Calculated properties

crystal & symmetry & system & theory & remark & theoretical direct gap Eg,dir [eV] & lab value \\
\hline
zincblende CdTe & #216 & - & PBE+D3(BJ) & - & 0.744 & band gap = 1.5 eV (bulk) \\
InAl3Sb4 & Pm & at 0.5 GPa & r²SCAN & - & 1.112 & - \\
wurtzite AlSb & #186 & biaxially strained by +1.2% in the (0001) plane & GW (G0W0@LDA) & - & 1.072 & unstrained AlSb (F-43m): smallest direct gap = 2.22 eV (300 K, optical) \\
tetragonal BiOCl & P4/nmm & at 6 GPa & GW (G0W0@PBE) & - & 3.719 & BiOCl (P4/nmm) at ambient pressure: smallest direct gap = 3.5 eV (298 K, optical absorption) \\
orthorhombic CsNbWO6 & #74 & (100)-plane biaxial strain: +4.5%, cell clamped out of plane & GGA-PBE & - & 2.759 & - \\
CePbAl2O6 & R32 & - & HSE & - & 1.265 & - \\
monoclinic CuGaSiO4 & #9 & biaxially strained by -1% in the (001) plane & HSE & - & 2.222 & - \\
tetragonal SrAl2ZrO6 & #123 & - & HSE06@PBE & - & 4.271 & - \\
GaAl2N3 & P3m1 & P3m1 order with 17% unlike pairs & GGA-PBE & - & 2.962 & GaAl2N3 (alloy, P63mc): band gap = 4.87 eV (film, optical transmittance and reflectance) \\
GeTe & - & nanosheet & GGA-PBEsol & - & 0.760 & - \\
monoclinic ZrO2 & #14 & - & r²SCAN & - & 4.201 & smallest direct gap = 5.3 eV (monoclinic, electron energy loss spectroscopy) \\
CuAu-ordered GaP0.5As0.5 & - & biaxially strained by -3% in the (001) plane & HSE06@PBE & - & 2.082 & GaP0.5As0.5 (alloy, F-43m): smallest direct gap = 2.04 eV (polycrystal, 1e+17 carriers per cm³, 300 K, electroreflectance) \\
tetragonal ordered AlP0.5As0.5 & #115 & in the Ga2PAs lattice & GW (G0W0@PBE) & - & 2.127 & - \\
cubic CsPbBr3 & Pm-3m & -2.4% uniaxial strain along [111] & GW (G0W0@LDA) & - & 2.378 & - \\
rhombohedral TlGeI3 & #160 & in the CsGeI3 lattice & HSE06@PBE & - & 1.180 & - \\
trigonal Cs4BiTaCl12 & #164 & - & HSEsol & - & 2.368 & - \\
hexagonal ordered Ga0.5Al0.5N & #187 & - & PBE0@PBE & - & 3.491 & - \\
monoclinic In4YAl3N8 & #8 & - & LDA & - & 0.888 & - \\
monoclinic In3GaAl2N6 & #8 & uniaxial ε_[100] = -3%, ε⊥ = 0 & HSE06@PBE & - & 1.834 & - \\
hexagonal ordered GaSe0.5S0.5 & #187 & (0001)-plane biaxial strain: -1.5%, cell clamped out of plane & r²SCAN & - & 1.852 & - \\
tetragonal BaTiO3 & #99 & under 2.5 GPa & HSE & - & 3.717 & BaTiO3 (tetragonal, P4mm) at ambient pressure: smallest direct gap = 3.13 eV (single crystal, 298 K, from k^2 extrapolation, optical absorption edge) \\
monoclinic ordered WS0.75Se1.25 & #8 & ordering with Cm symmetry, 45% of pairs unlike & GFN1-xTB (tight binding) & - & 1.669 & - \\
rhombohedral MgIn2GeO6 & #146 & in the CdIn2GeO6 lattice & HSE06@PBE & - & 3.084 & - \\
monoclinic ordered Ge0.25Si0.75O2 & #5 & in the SnSi3O8 lattice & r²SCAN & - & 5.249 & - \\
monoclinic ZnWO4 & #13 & applied [100]–[010] shear of +4.5% & mBJ & - & 3.851 & - \\
33R-SiC & #160 & uniaxial ε_[0001] = +1.6%, ε⊥ = 0 & HSE & - & 4.112 & unstrained SiC (cubic, F-43m): smallest direct gap = 6.0 eV (300 K) \\
SnZnO2 & Pm & at 4 GPa & HSE06+D3(BJ) & doubtful: the step to a band edge, which was taken from another method's bands, may not hold here & 0.856 & - \\
hexagonal ordered InSe0.5S0.5 & #187 & biaxially strained by +2% in the (0001) plane & vdW-DF-C09 & doubtful: the gap is so narrow that the bands may be crossed or inverted & 0.104 & - \\
rhombohedral ordered Sc0.5Ga0.5N & #166 & - & HSE03 & - & 3.732 & - \\
orthorhombic BiSc2N3 & #71 & - & GGA-PBE & - & 1.193 & - \\
monoclinic ScIn3Ga2N6 & #8 & in the ScIn3Al2N6 lattice & GGA-PBEsol & - & 0.905 & - \\
trigonal ordered Ge0.625Si0.375 & #156 & ε_[11-20] = -1.6%, uniaxial & PBEsol0 & - & 1.597 & - \\